{"formula": "C₃HfSiTi₃", "sg": "R3m, #160", "xc": "DFT (r2SCAN)", "volume [Å³/atom]": 12.3}
{"formula": "Ca4PdSe6", "sg": "R-3c", "xc": "DFT (PBEsol)", "shear modulus (Hill average) [GPa]": 12.37, "Young's modulus (Hill average) [GPa]": 33.63, "elastic constant C11 [GPa]": 65.19, "elastic constant C12 [GPa]": 32.69, "elastic constant C13 [GPa]": 22.68}
{"formula": "ytterbium oxysulfide", "sg": "P-3m1, #164", "case": "at 3 GPa", "xc": "SG4", "remark": "4f levels left out", "calculated band gap [eV]": 3.05}
{"formula": "As₂Hf₆TiZr", "sg": "P4/mmm, #123", "xc": "AM05", "density of states within about 0.2 eV of the Fermi level [states/eV per atom]": 1.017}
{"formula": "PbS₃Sn", "sg": "Pm-3m, #221", "case": "at 12 GPa", "xc": "vdW-DF-cx", "Poisson's ratio (Hill average)": 0.324, "longitudinal speed of sound in a polycrystal [km/s]": 5.150, "transverse speed of sound in a polycrystal [km/s]": 2.630, "elastic Debye temperature [K]": 313.1}
{"formula": "GaRh₂Zr", "sg": "Fm-3m, #225", "xc": "DFT (r2SCAN)", "density of states within about 0.2 eV of the Fermi level [states/eV per atom]": 0.810, "mean Fermi velocity [10⁵ m/s]": 3.146}
{"formula": "HfSi₂TiW₂", "sg": "Amm2, #38", "xc": "DFT (PBEsol)", "volume [Å³/atom]": 15.5}
{"formula": "AlInNb₆", "sg": "Pm-3, #200", "xc": "HSE03", "calculated band gap [eV]": 0.00}
{"formula": "SiSnTe₃", "sg": "P-31m, #162", "case": "-1.5% biaxial strain in the (0001) plane", "xc": "rev-vdW-DF2", "volume [Å³/atom]": 30.7}
{"formula": "Sr3Mg2Ag2As4", "sg": "P-3m1", "xc": "DFT (PBEsol)", "shear modulus (Hill average) [GPa]": 35.93, "Young's modulus (Hill average) [GPa]": 88.22, "elastic constant C11 [GPa]": 118.4, "elastic constant C12 [GPa]": 41.94, "elastic constant C13 [GPa]": 26.35, "elastic constant C33 [GPa]": 76.13}
{"formula": "AsKMgO₄", "sg": "I-4, #82", "xc": "SevenNet-0 (machine-learned potential)", "formation energy [eV/atom]": -1.97}
{"formula": "In₃Ti₅", "sg": "Cmmm, #65", "xc": "rMS-RPBEl", "density of states within about 0.2 eV of the Fermi level [states/eV per atom]": 1.193}
{"formula": "YbCl2", "sg": "P-3m1", "xc": "r²SCAN+rVV10", "volume [Å³/atom]": 26.2, "experiment": "YbCl2 (Pbca): volume = 25.61 Å³/atom (diffraction)"}
{"formula": "CaN₂Sn", "sg": "Pmmn, #59", "xc": "hybrid DFT (HSE06)", "calculated band gap [eV]": 1.81, "experiment": "CaN2Sn (R-3m): band gap = 2.3 eV (UV-vis diffuse reflectance)"}
{"formula": "Ni3Al5", "sg": "C2/m", "case": "-3% biaxial strain in the (001) plane", "xc": "DFT (r2SCAN)", "lattice constant a [Å]": 10.21, "lattice constant b [Å]": 2.724, "lattice constant c [Å]": 8.869, "density [g/cm³]": 5.136, "mean distance to the nearest neighbour [Å]": 2.432, "shortest distance from Ni to its first shell of neighbours [Å]": 2.411}
{"formula": "Mg2CuGaSe4", "sg": "I-4", "xc": "DFT (PBEsol)", "onset of strong absorption (10 per μm) [eV]": 2.096, "reflectance at 589 nm [%]": 28.11, "refractive index at 589 nm": 3.176, "extinction coefficient at 589 nm": 0.482, "refractive index at 193 nm": 2.049, "extinction coefficient at 193 nm": 2.177}
{"formula": "Cs2NaVClF5", "sg": "I4mm", "case": "spins alternating (001) planes", "xc": "HSEsol", "calculated band gap [eV]": 3.46}
{"formula": "CoTaTi₂", "sg": "Ama2, #40", "xc": "DFT (PBEsol)", "volume [Å³/atom]": 14.7}
{"formula": "potassium hexafluorotantalate", "sg": "P4₂/mcm, #132", "xc": "DFT (r2SCAN)", "formation energy [eV/atom]": -3.51}
{"formula": "I₆K₂Ta", "sg": "Fm-3m, #225", "xc": "MACE-MPA-0 (machine-learned potential)", "remark": "without LO-TO splitting", "highest zone-center phonon frequency [cm-1]": 150}
{"formula": "YIn5AlN7", "sg": "R3m", "case": "+2% biaxial strain in the (0001) plane, other dimensions held", "xc": "DFT (r2SCAN)", "energy relative to the unstrained cell [meV/atom]": 13.28, "mean in-plane stress, positive in tension [GPa]": 8.597}
{"formula": "Co2Ga2Se5", "sg": "P-3m1", "case": "at 3 GPa", "xc": "DFT-LDA", "remark": "doubtful", "density of states within about 0.2 eV of the Fermi level [states/eV per atom]": 0.518}
{"formula": "Ni₅Sc₄Zr", "sg": "P4/mmm, #123", "case": "+4.5% shear strain between [001] and [100]", "xc": "MS-B86bl", "density of states within about 0.2 eV of the Fermi level [states/eV per atom]": 0.776}
{"formula": "Mn2IrCo2PdGa2", "sg": "Fmm2", "xc": "MACE-MPA-0 (machine-learned potential)", "volume [Å³/atom]": 13.4}